First-principles data

We ran DFT-PBE on O4VW in I-4m2 (relaxed from F222) and found that its net magnetic moment μ is 0.43 μB per atom.

When INaSiSr2 in P4mm (shear strain of +2.25% between the [100] and [001] directions) is calculated with DFT-PBEsol, the average nearest-neighbor distance is 3.018 angstrom, the minimum first-shell distance around Sr is 3.059 angstrom and the d_max from Sr to its first coordination shell is 3.421 angstrom.

We ran GFN1-xTB (tight binding) on InAl2As3 in I-4m2 (remark: doubtful: it relaxed to a cell whose proportions differ from the given one's by over 8%) and found that its average volume per atom is 23.0 A^3/atom.

We ran DFT (LDA) on a sheet of BiNbSe4 (+0.75% uniaxial strain in its plane, at right angles to a shortest lattice vector) and found that its elastic strain energy is 0.319 meV atom⁻¹ and its uniaxial stress (tension positive) is 0.467 N/m.

When Al2BN5Sc2 in R3m is calculated with vdW-DF-cx, the me* is 1.80 m0.

We ran r²SCAN+rVV10 on AsIn2P in Pmn2_1 and found that its theoretical bandgap is 0.31 eV.

We ran DFT-PBE on NbO6Zr2 in P-3m1 ((0001) plane strained biaxially by +3%) and found that its ε⊥ (normal to the (0001) plane) is -3.760 %.

When CHf3N3Ti in P4mm ((110) plane strained biaxially by +2%) is calculated with rev-vdW-DF2, the electronic density of states near the Fermi level (within about 0.2 eV) is 0.307 states/eV per atom.

We ran MACE-MPA-0+D3(BJ) (machine-learned potential) on cubic KNbO3 and found that its average volume per atom is 13.1 A^3/atom. In experiments on KNbO3 (P4mm), the volume is 12.98 Å³/atom (diffraction).

When InGa3Te4 in P3m1 (on the lattice of InGa3Se4) is calculated with r²SCAN+D3(BJ), the average nearest-neighbor distance is 2.519 angstrom and the ⟨dNN⟩ (Te site, 3-fold coordination) is 2.609 angstrom.

When AlLa2O6Ru in R-3 (under uniaxial strain of -0.5% in the [0001] direction) is calculated with DFT-PBEsol, the average volume per atom is 11.5 A^3/atom.

When Mn in Im-3m is calculated with optB88-vdW (remark: not the ground state), the net magnetic moment μ is 0.69 μB per atom.

We ran PBEsol+D3(BJ) on CdCu2O4Sn in P-3m1 (under 8 GPa) and found that its electronic density of states near the Fermi level (within about 0.2 eV) is 0.499 states/eV per atom and its largest single-site spin moment (m_max) is 0.001 μ_B.

When Al3As3In2N8 in Pm is calculated with DFT-PBE, the hole conductivity effective mass (directional harmonic mean) is 1.070 m0.

We ran DFT-PBEsol on fcc Cu and found that its average volume per atom is 11.3 A^3/atom. Experiment gives it a volume of 11.49 Å³/atom (180 K, diffraction).

We ran PET-MAD-S 1.6 (machine-learned potential) on P4V3W in P-3m1 and found that its B0 is 188 GPa.

We ran DFT-PBEsol on Nb2O8TaV in Cmm2 (-1.5% biaxial strain parallel to (001), zero out-of-plane strain) and found that its net magnetic moment μ is 0.26 μB per atom.

When InO4Sc3Se2 in Amm2 is calculated with DFT-PBEsol, the average volume per atom is 14.9 A^3/atom.

We ran DFT-PBEsol on Fe2NF2Cl in Pmmm (on the lattice of Ti2NF2Cl) and found that its net magnetic moment μ is 1.06 μB per atom.

We ran TPSS on Pb2ZrSnO6 in P4/mmm (at 16 GPa) and found that its me* is 0.26 m0.

When GaN2Y in P-4m2 is calculated with PBE+D3(BJ), the lowest zone-center optical phonon frequency (negative if imaginary) is 160.5 1/cm and the average electronic part of the relative permittivity is 7.083.

When Cd2SSe in P-4m2 is calculated with PET-OMat-S (machine-learned potential) (remark: without LO-TO splitting), the highest-frequency Γ mode without LO–TO splitting is 235 1/cm.

We ran DFT-PBE on AlIn5N6 in R3 ((0001) plane strained biaxially by -2.4%) and found that its ε⊥ (normal to the (0001) plane) is 1.646 %.

We ran SevenNet-0+D3(BJ) (machine-learned potential) on N2RuZr in R-3m (under uniaxial strain of +1.5% in the [11-20] direction) (remark: without LO-TO splitting) and found that its highest-frequency Γ mode without LO–TO splitting is 384 1/cm.